Simulation summary

Calculations on SrGa$_2$N$_2$ (R$\bar{3}$m) with hybrid DFT (HSE06) yield a calculated band gap E$_g$ of 1.8 eV. With DD-r2SCANH with spin-orbit coupling, we obtain for Na$_3$LaO$_3$ (Pm$\bar{3}$m) a calculated band gap E$_g$ of 3.4 eV. Calculations on CsCu$_3$TiSe$_4$ (P2) with DFT (r2SCAN) yield a calculated band gap E$_g$ of 1.1 eV. With DD-r2SCANH with spin-orbit coupling, we obtain for Mg$_3$WN$_4$ (Pmn2$_1$) a calculated band gap E$_g$ of 5.6 eV. With hybrid DFT (HSE06), we obtain for CrVO4-type InPO$_4$ a calculated band gap E$_g$ of 4.5 eV. Experimentally, InPO4 (Cmcm) has a band gap of 4.5 eV (orthorhombic). With hybrid DFT (HSE06), we obtain for PbNd₂Si₂Se₈ (C2/c, no. 15) (remark: 4f levels left out) a calculated band gap E$_g$ of 2.6 eV. With hybrid DFT (HSE06), we obtain for Sr$_3$P$_2$O$_2$S$_6$ (C2/m) a calculated band gap E$_g$ of 2.8 eV. Calculations on CuGaTeSe (Cc) with r2SCANh yield a calculated band gap E$_g$ of 1.3 eV. Measurements on CuGaTeSe (I-42d) find a band gap of 1.5 eV (film, optical transmittance and reflectance).